Bi2NbCs7Sb2 (Pmn21)
functional: r²SCAN+rVV10
formation energy: -0.5 eV/atom

Cu2BaO4 (Cmmm)
functional: HSE06 hybrid DFT
formation energy: -1.2 eV/atom

CdZnSb4 (P212121)
functional: r2SCAN meta-GGA
formation energy: -0.1 eV/atom

AlFeN2 (P-4m2)
functional: r2SCAN meta-GGA
formation energy: -0.8 eV/atom

InAsS3 (Cmc21)
functional: rev-vdW-DF2
formation energy: -0.4 eV/atom

Fe2O3 (Ia-3)
functional: r²SCAN+U
formation energy: -1.7 eV/atom
measured: Fe2O3 (haematite, R-3c): formation enthalpy -824.2 kJ/mol, or -1.708 eV/atom (298.15 K)

OsK2O2F4 (I4/mmm)
functional: r²SCAN+rVV10
formation energy: -2.2 eV/atom

Sn4BiPTe4 (Pnma)
functional: r2SCAN meta-GGA
formation energy: -0.2 eV/atom

Cs2P4O11 (P21212)
functional: HSEsol
formation energy: -2.3 eV/atom

ZnCl2 (P-3m1)
functional: HSE06+D3
formation energy: -1.3 eV/atom
measured: ZnCl2 (tetragonal): formation enthalpy -415.1 kJ/mol (298 K)

AlN (P6122)
functional: r2SCAN meta-GGA
formation energy: -0.9 eV/atom
measured: AlN (P63mc): formation enthalpy -311.1 kJ/mol (high-temperature oxide melt drop solution calorimetry)

GaV6Si (Pm-3)
functional: DFT (PBEsol)
formation energy: -0.4 eV/atom

HfLu3Te4 (Pm-3m)
functional: r²SCAN+rVV10
formation energy: -1.0 eV/atom

Cs2W6Br3Cl11 (R3)
functional: r2SCAN meta-GGA
formation energy: -1.1 eV/atom

Sc7O2N5 (C2/m)
functional: DFT (PBEsol)
formation energy: -2.5 eV/atom

α-MnTe
functional: r2SCAN meta-GGA
formation energy: -0.6 eV/atom
measured: formation enthalpy -108.7 kJ/mol (powder, 298 K, EMF with liquid electrolyte)

Ti2Cu3Na6GeO12 (Pc)
functional: r²SCAN+U
formation energy: -1.9 eV/atom

Th3PaC4 (C2/m)
functional: DFT (PBEsol)
formation energy: -0.3 eV/atom

ScBiO4 (Cmmm)
functional: r2SCAN meta-GGA
formation energy: -2.1 eV/atom

Ta2VO6 (P42/mnm)
functional: HSE06 hybrid DFT
formation energy: -2.9 eV/atom

ScHf5C6 (P4/mmm)
functional: r2SCAN meta-GGA
formation energy: -1.0 eV/atom

MgZr2S4 (Fd-3m)
functional: r2SCAN meta-GGA
formation energy: -1.7 eV/atom

Cs2PbSi (Ibca)
functional: HSE06 hybrid DFT
formation energy: -0.1 eV/atom

MoN (P63/mmc)
functional: r2SCAN meta-GGA
formation energy: -0.5 eV/atom
measured: MoN (phase not stated): formation enthalpy -17 kcal/mol